compound & symmetry & system & expt. & functional & remark & result \\
\hline
AsIn$_{3}$Sb$_{2}$ & Imm2 & -0.75% uniaxial strain along [100] & - & MACE-MPA-0 (machine-learned potential) & without LO-TO splitting & top optical phonon 198 cm⁻¹ \\
In5GaAlN7 & R3m & +2.4% biaxial strain in the (0001) plane & - & PBE & - & lattice constant a 3.534 Å; lattice constant c 58.86 Å; density 6.015 g/cm³; mean distance to the nearest neighbour 2.092 Å; shortest distance from Al to its first shell of neighbours 1.878 Å; longest distance from Al to its first shell of neighbours 2.104 Å \\
alpha-Sn & Fd-3m & +1.5% biaxial strain in the (001) plane & - & GFN1-xTB (tight binding) & - & lowest optical phonon at the zone centre (negative if imaginary) 208.1 cm⁻¹ \\
MnCr2O4 & I41md & +3% biaxial strain in the (100) plane & unstrained MnCr2O4 (Fd-3m): band gap 2.5 eV (single crystal, 10 K, optical conductivity onset from reflectivity) & PBEsol & - & computed smallest direct gap 1.026 eV \\